Computed values

## rock salt barium selenide, ε_[111] = -1%, uniaxial
DFT (PBEsol) results
remark: without LO-TO splitting
top optical phonon: 109 cm⁻¹
experimental value: unstrained BaSe (Fm-3m): highest zone-centre phonon 100 cm⁻¹ (infrared reflection TO mode)

## galena (PbS) (space group Fm-3m), at 2 GPa
DFT-LDA results
remark: without LO-TO splitting
top optical phonon: 99 cm⁻¹
experimental value: PbS (Fm-3m) at ambient pressure: highest zone-centre phonon 65 cm⁻¹ (at 300 K)

## δ-TiH2 (space group Fm-3m)
DFT (PBEsol) results
remark: without LO-TO splitting
top optical phonon: 1311 cm⁻¹

## RuAgRh2 (space group P3m1)
SevenNet-0 (machine-learned potential) results
remark: without LO-TO splitting
top optical phonon: 223 cm⁻¹

## B2 LuMg (space group Pm-3m)
DFT (PBEsol) results
remark: without LO-TO splitting
top optical phonon: 226 cm⁻¹

## AuMgSn (space group P63mc, hexagonal)
r2SCAN meta-GGA results
remark: without LO-TO splitting
top optical phonon: 220 cm⁻¹

## rutile germanium dioxide, (001) plane strained biaxially by -2.4%
rigid-ion Morse (force field) results
remark: without LO-TO splitting
top optical phonon: 1030 cm⁻¹
experimental value: unstrained GeO2 (rutile, P42/mnm): highest zone-centre phonon 870 cm⁻¹ (single crystal, nonpolarized backscattering Raman)

## CuAu-ordered Ga0.5Al0.5N
DFT (PBEsol) results
remark: without LO-TO splitting
top optical phonon: 689 cm⁻¹

## Ni3Si (space group Pm-3m), +0.8% uniaxial strain along [111]
PET-MAD-S 1.6 (machine-learned potential) results
remark: without LO-TO splitting
top optical phonon: 327 cm⁻¹

## ordered GaP0.5Sb0.5 (space group P-4m2, tetragonal)
PET-OMAD-S (machine-learned potential) results
remark: without LO-TO splitting
top optical phonon: 319 cm⁻¹

## Br2CsF (space group P4/mmm, tetragonal), (001) plane strained biaxially by +1%
DFT (PBEsol) results
remark: without LO-TO splitting
top optical phonon: 275 cm⁻¹

## ordered AlP0.25Sb0.75 (space group R3m, rhombohedral)
DFT (PBEsol) results
remark: without LO-TO splitting
top optical phonon: 414 cm⁻¹